Crystal & Space group & System & experiment & Functional & Remark & Result \\
\hline
WCo & P-6m2 & - & - & MACE-MPA-0 (machine-learned potential) & - & mean atomic volume 13 Å^3/atom \\
cubic NiCu2Al & F-43m, #216 & - & - & EAM (force field) & - & mean atomic volume 13 Å^3/atom \\
tetragonal TiCu & P4/nmm, #129 & neutral titanium-on-copper antisite (TiCu), under -1.5% of biaxial strain in the (001) plane, 32-atom cell & - & revPBE & - & electronic density of states near the Fermi level (within about 0.4 eV) 0.728 states/eV per atom \\
In3GaN2As2 & P-4m2 & Sn substituting for As (site 2 of 3), 25% Sn & - & PBE+D3 & doubtful & electronic density of states near the Fermi level (within about 0.4 eV) 0.231 states/eV per atom \\
orthorhombic Zr2GaSb (010) surface & Amm2, #38 & 5.8 Å film & - & DFT (PBEsol) & - & work function 3.9 eV \\
ferroelectric orthorhombic ZrO2 (100) surface & - & 8.0 Å film & - & hybrid DFT (HSE06) & doubtful: the cells may differ in a second way, such as a distortion that only some of them made, so their differences needn't come from the stated change & ionization potential 8.2 eV \\
BiSb3Se4Te2 & - & atomically thin sheet & - & hybrid DFT (HSE06) & - & calculated max. energy gap near EF 1.305 eV; calculated electronic gap between occupied and empty levels 1.305 eV \\
wurtzite ZnO & P63mc & (10-10) surface, 11.2 Å film & ionisation energy = 8 eV ((10-10) face) & PBEsol+D3(BJ) & - & ionization potential 5.8 eV \\
monoclinic Al4GaAsSb4 & Cm, #8 & - & - & DFT (PBEsol) & - & harmonic mean of the directional hole effective masses 0.148 m₀; mixing energy relative to Ga5AsSb4 and Al5AsSb4 in the Cm structure 11.14 meV/atom \\
Cd4TeS3 & Pm-3m & - & - & PET-OMat-S (machine-learned potential) & - & ΔEf -0.4 eV/atom \\
orthorhombic YNbB4 & Pmmm, #47 & tantalum-on-niobium substitution (TaNb), 1 in 4 & - & optB88-vdW & - & electronic density of states near the Fermi level (within about 0.4 eV) 0.145 states/eV per atom \\
AgAlTe2 & I-42d & (110) surface, 8.8 Å film & - & DFT (PBEsol) & - & electron affinity χ 4.0 eV \\
Hf2PbSi3N8 & Pm & - & - & DFT (r2SCAN) & doubtful: it includes the strain energy of another functional's geometry & mixing energy relative to Pb3Si3N8 and Hf3Si3N8 in the P-6 structure 5.421 meV/atom \\
wurtzite BN & - & neutral interstitial lithium atom (Li_{i}), under +1.5% of biaxial strain in the (0001) plane, 48-atom cell & undoped BN (hexagonal, P63/mmc): band gap = 5.97 eV (bulk) & WC & - & calculated max. energy gap near EF 4.989 eV; calculated electronic gap between occupied and empty levels 0.000 eV \\
In2SeS & R3m & sheet, 1 layer & - & PBE+D3 & doubtful & electron affinity χ 4.6 eV \\
rhombohedral InGaO3 & R-3, #148 & nitrogen-on-oxygen substitution (NO), 1 in 24 & - & DFT (PBEsol) & - & total magnetic moment per cell 1 μB; maximum atom-resolved spin moment 0.841 μB \\
monoclinic ordered In0.75Ga0.25N (010) surface & Cm, #8 & 3.5 Å film & - & DFT (PBE) & - & calculated band gap 1.2 eV \\
cubic B4PN3 & P-43m, #215 & neutral vacancy on the phosphorus sublattice (VP), 64-atom cell & - & DFT (r2SCAN) & doubtful & total magnetic moment per cell 0.481 μB; maximum atom-resolved spin moment 0.053 μB \\
alpha-PtO2 & P-3m1 & sheet, 3 layers & - & r2SCAN+D3(BJ) & - & harmonic mean of the directional hole effective masses 1.967 m₀ \\
rhombohedral SnCdSeTe & R3m, #160 & - & - & r2SCAN+SOC & - & electronic density of states near the Fermi level (within about 0.4 eV) 0.123 states/eV per atom \\
Co2NiSi6 & C2/m & neutral Ni vacancy, 36-atom cell & - & DFT-LDA & - & electronic density of states near the Fermi level (within about 0.4 eV) 0.278 states/eV per atom \\
zinc-blende Sn0.5Ge0.5 (110) surface & - & 10.8 Å film, hydrogen-capped & - & DFT-LDA & - & electron affinity χ 4.2 eV \\
CdZnSe2 & P3m1 & (11-20) surface, 8.4 Å film & - & PBE0@PBE & - & ionization potential 6.9 eV \\
In & Im-3m & (110) surface, 13.5 Å film & In (I4/mmm): mean surface energy = 0.63 J/m² (generally measured just below melting point) & PET-MAD-S 1.6 (machine-learned potential) & - & surface energy 0.3 J m-2 \\